First-principles data

1. AgPbBiSe3 (P21/m): r2SCAN+rVV10 volume 26.5 Å³ per atom
2. cubic Sr2Si (Fm-3m): r2SCAN volume 37.0 Å³ per atom [observed: Sr2Si (Pnma): volume 33.35 Å³/atom (diffraction)]
3. Ba3Y3ScSe8 (R-3m): r2SCAN+rVV10 volume 29.6 Å³ per atom
4. C13H23N3O3 (P1): r2SCAN+rVV10 volume 8.2 Å³ per atom [observed: volume 8.89 Å³/atom (293 K, diffraction)]
5. LiY2FeO6 (R-3): r2SCAN+U volume 10.4 Å³ per atom
6. KNaFe2Cl8 (C2/m): r2SCAN+U+rVV10 volume 28.4 Å³ per atom
7. SrCa4Co2N4 (P4/ncc): r2SCAN volume 18.3 Å³ per atom
8. Tl2MnGeBr6 (R-3): r2SCAN+U+rVV10 volume 30.2 Å³ per atom
9. KTiVBr6 (C2/c): r2SCAN+U+rVV10 volume 31.1 Å³ per atom
10. Sc8SiSe4S3 (R-3m): r2SCAN volume 19.4 Å³ per atom
11. Al2AmS4 (Cccm): r2SCAN volume 22.8 Å³ per atom
12. Sr2Ag6Zn (P-3m1): r2SCAN volume 22.1 Å³ per atom
13. Rb4Te2S5 (Cm): r2SCAN+rVV10 volume 33.9 Å³ per atom
14. La2MnPd3Ge4 (P-4m2): r2SCAN volume 19.6 Å³ per atom
15. CaNi6Si4 (P-6m2): r2SCAN volume 12.5 Å³ per atom
16. Sc2RuSnC (P4/mmm): r2SCAN volume 16.6 Å³ per atom
17. NbP2Se6 (P1): r2SCAN+rVV10 volume 25.7 Å³ per atom
18. EuTi(BO3)2 (R-3): r2SCAN volume 11.1 Å³ per atom
19. FrIrF6 (C2/m): r2SCAN volume 19.5 Å³ per atom
20. RbTl2WF6 (C2/m): r2SCAN+U volume 19.5 Å³ per atom
21. BaIn2P2 (R-3m): r2SCAN+rVV10 volume 27.8 Å³ per atom [observed: BaIn2P2 (P21/m): volume 26.92 Å³/atom (90 K, diffraction)]
22. C11H10F3IN2O3S (P-1): r2SCAN+rVV10 volume 11.4 Å³ per atom
23. Cu6OF11 (P1): r2SCAN volume 11.2 Å³ per atom
24. SrMg3Ag2 (C2/m): r2SCAN volume 24.9 Å³ per atom